Simulation summary

r2SCAN+U gives Ca₂ScWO₆ (space group C2/m) a magnitude of CQ(Sc) of 15.4 MHz, a highest-frequency Sc NQR line of 3.25 MHz, a Vzz(W) of 9.62 ×10²¹ V/m² and an EFG asymmetry (W) of 0.50.
r2SCAN+rVV10 gives NaPb₂Cl₅ (space group Cmcm) an enthalpy of formation of -1.54 eV per atom.
r2SCAN+U predicts that MgMnVF₆ (space group P4₂nm) has an enthalpy of formation of -3.26 eV per atom.
r2SCAN+U gives Ba2FeCmO6 (space group Fm-3m) an imaginary part of the dielectric constant due to interband transitions at 3 eV of 1.4 and an imaginary part of the dielectric constant due to interband transitions at 5 eV of 1.4.
r2SCAN predicts that Sr3Pt8In (space group R3m) has a volume per atom of 19.4 Å^3/atom.
r2SCAN gives Ac₃Al₄Si₆ (space group P-3m1) an imaginary part of the dielectric constant due to interband transitions at 0.5 eV of 43, an imaginary part of the dielectric constant due to interband transitions at 0.75 eV of 31, an imaginary part of the dielectric constant due to interband transitions at 1 eV of 17, an imaginary part of the dielectric constant due to interband transitions at 1.25 eV of 15, an imaginary part of the dielectric constant due to interband transitions at 1.5 eV of 18 and an imaginary part of the dielectric constant due to interband transitions at 2 eV of 13.
r2SCAN+rVV10 predicts that Cs3NbCl7 (space group P4/mbm) has a Vzz(Nb) of 15.2 ×10²¹ V/m², an EFG asymmetry (Nb) of 0.04, a magnitude of CQ(Nb) of 117 MHz and a highest-frequency Nb NQR line of 19.6 MHz.
r2SCAN gives BiAuO2 (space group R-3m) a magnitude of CQ(O) of 3.68 MHz and a highest-frequency O NQR line of 1.10 MHz.
r2SCAN predicts that Sc₅Mg₂Ni₂Rh (space group P4/mbm) has an elastic constant C11 of 114 GPa, an elastic constant C12 of 70.2 GPa, an elastic constant C13 of 65.1 GPa, an elastic constant C33 of 138 GPa, an elastic constant C44 of 37.6 GPa and an elastic constant C66 of 31.2 GPa.
r2SCAN+rVV10 predicts that C₈H₆MoO₃ (space group P2₁/c) has an E above hull of 342 meV per atom, a crystal binding energy relative to isolated atoms of 5.28 eV per atom and a theoretical density of 2.00 g/cc.
r2SCAN+U gives AgMn₇O₁₂ (space group Im-3) an elastic constant C11 of 295 GPa, an elastic constant C12 of 158 GPa and an elastic constant C44 of 80.4 GPa.
r2SCAN+U+rVV10 gives CrXeF₆ (space group P2₁/c) a number of electrons in occupied 3d states per Cr atom of 3.7, a DOS-weighted average of E − E_VBM over occupied Cr 3d states of -3.33 eV, a number of electrons in occupied 5p states per Xe atom of 4.6, a DOS-weighted average of E − E_VBM over occupied Xe 5p states of -2.59 eV, a number of electrons in occupied 2p states per F atom of 5.5 and a DOS-weighted average of E − E_VBM over occupied F 2p states of -3.27 eV.
r2SCAN predicts that LaPd₃Au₉ (space group C2/m) has a volume-normalised absorption cross-section of a small spherical particle in water over 400–700 nm of 18 μm²/μm³ and a volume-normalised absorption cross-section of a small spherical particle in water over 700–1350 nm of 5.6 μm²/μm³.
r2SCAN+U+rVV10 predicts that Mn5CrO12 (space group C2/m) has an average atomic basin volume of manganese from Bader analysis of 6.8 Å3, an average atomic basin volume of chromium from Bader analysis of 6.8 Å3 and an average atomic basin volume of oxygen from Bader analysis of 12.3 Å3.
r2SCAN + spin-orbit coupling predicts that C7H6ClNO2 (space group P-1) has a spin splitting of the valence band of 0.00 meV, a k-linear spin-splitting coefficient of the valence band of 0.00 eV Å, a spin-splitting energy ΔE (CB) of 0.00 meV and a conduction-band spin-splitting constant α of 0.00 eV Å.
r2SCAN+rVV10 gives HgIn2Se3 (space group C2/m) a ⟨q_Bader⟩(Hg) of 0.06 e, a ⟨q_Bader⟩(In) of 1.05 e and a ⟨q_Bader⟩(Se) of -0.72 e.
r2SCAN+U predicts that YMoF6 (space group R-3) has a first-order pressure coefficient of the electronic gap of 385 meV/GPa, a computed bandgap volume deformation potential αV of -1.45 eV, a computed logarithmic volume derivative of the minimum direct bandgap of -0.34 eV, a normalized volume derivative of the magnetic moment, (V/M)(dM/dV) of -0.01 and a bulk modulus (K) of 3.8 GPa.
r2SCAN predicts that YCoRuSi₂ (space group I-4m2) has a Vzz(Ru) of 0.97 ×10²¹ V/m², an EFG asymmetry (Ru) of 0.00, a magnitude of CQ(Ru) of 10.8 MHz, a highest-frequency Ru NQR line of 3.25 MHz, a Vzz(Si) of -2.12 ×10²¹ V/m² and an EFG asymmetry (Si) of 0.93.
r2SCAN predicts that Hf2ZnGe2 (space group C2/m) has a ⟨q_Bader⟩(Hf) of 1.38 e, a ⟨q_Bader⟩(Zn) of -0.35 e and a ⟨q_Bader⟩(Ge) of -1.20 e.
r2SCAN+U gives MgCoSiO₄ olivine a ratio of bulk modulus to shear modulus of 2.00, a speed of longitudinal sound waves of 7.69 km s⁻¹, a shear wave velocity of 4.21 km s⁻¹, a Debye sound velocity vD of 4.69 km s⁻¹, a Debye temperature of 639 K and a minimum lattice thermal conductivity of 1.9 W/m-K.
r2SCAN+rVV10 gives ordered Mg₀.₅Hg₀.₅Te (space group R3m) an electron density-of-states effective mass of 0.072 m_e, a conduction-band effective DOS at room temperature of 4.8e+17 cm⁻³, an energy distance from the lowest conduction band to the next of 2.06 eV, an effective mass (holes) of 0.55 m_e, a hole density-of-states effective mass of 1.3 m_e and a valence band effective density of states Nv at room temperature of 3.6e+19 cm⁻³.
r2SCAN gives Ni2In-type CaH2 (space group P63/mmc) a Vzz(Ca) of 3.83 ×10²¹ V/m², an EFG asymmetry (Ca) of 0.00, a magnitude of CQ(Ca) of 3.78 MHz and a highest-frequency Ca NQR line of 0.809 MHz. Experimentally, CaH2 (Pnma) has a field gradient asymmetry of 0.7 (for Ca, give or take 0.2, by solid-state nuclear magnetic resonance, on a powder) and a quadrupole coupling of 1.2 MHz (for Ca, give or take 0.1, for ⁴³Ca, by solid-state nuclear magnetic resonance, on a powder).
r2SCAN+rVV10 predicts that Rb₂LiInBr₆ (space group Fm-3m) has an energy separation between the two highest valence bands of 0.00 eV.
r2SCAN+rVV10 predicts that Cs₂LaCeSe₄ (space group P-3m1) has a number of electrons in occupied 4f states per Ce atom of 1.2, a DOS-weighted average of E − E_VBM over occupied Ce 4f states of -0.23 eV, a number of electrons in occupied 4p states per Se atom of 4.8 and a DOS-weighted average of E − E_VBM over occupied Se 4p states of -2.53 eV.
r2SCAN predicts that V₂MnRh₃ (space group Cmmm) has a CIELAB lightness L* of 84, a CIELAB a* of 0.00, a b* (CIELAB color) of 1 and a CIELAB chroma C* of 1.
r2SCAN+rVV10 predicts that Rb2PbHg2Te4 (space group C2/m) has an E above hull of 6 meV per atom, a crystal binding energy relative to isolated atoms of 2.46 eV per atom, a theoretical density of 6.58 g/cc and a ΔHf (incl. SOC) of -0.637 eV per atom.
r2SCAN+rVV10 shifted to the HSE06 gap gives C₇H₆O₄S (space group P2₁/c) a direct absorption edge (α = 1 μm⁻¹) of 3.84 eV, a computed absorption onset relative to the band gap of 0.02 eV, a direct absorption edge (α = 10 μm⁻¹) of 3.92 eV, a direct-transition absorption coefficient α(589 nm) of 0.00 per μm and an ideal solar cell efficiency η (thickness L = 0.5 μm, direct absorption) of 0.2 %.
r2SCAN predicts that YCoNiP₂ (space group I-4m2) has an enthalpy of formation of -1.03 eV per atom.
r2SCAN predicts that CsBe2PuF8 (space group R32) has an E above hull of 75 meV per atom, a crystal binding energy relative to isolated atoms of 5.16 eV per atom, a theoretical density of 4.55 g/cc and a ΔHf (incl. SOC) of -3.602 eV per atom.
r2SCAN+rVV10 gives Fr2CrSe2 (space group Ibam) an E above hull of 9 meV per atom, a theoretical density of 5.88 g/cc and a ΔHf (incl. SOC) of -1.055 eV per atom.
r2SCAN predicts that Sc₂MgMn (space group P4/mmm) has an imaginary part of the dielectric constant due to interband transitions at 0.5 eV of 77, an imaginary part of the dielectric constant due to interband transitions at 0.75 eV of 30, an imaginary part of the dielectric constant due to interband transitions at 1 eV of 24, an imaginary part of the dielectric constant due to interband transitions at 1.25 eV of 15, an imaginary part of the dielectric constant due to interband transitions at 1.5 eV of 16 and an imaginary part of the dielectric constant due to interband transitions at 2 eV of 12.
r2SCAN predicts that MgAg₅Sb (space group P4/mmm) has an average atomic basin volume of magnesium from Bader analysis of 6.2 Å3, an average atomic basin volume of silver from Bader analysis of 21.2 Å3 and an average atomic basin volume of antimony from Bader analysis of 27.1 Å3.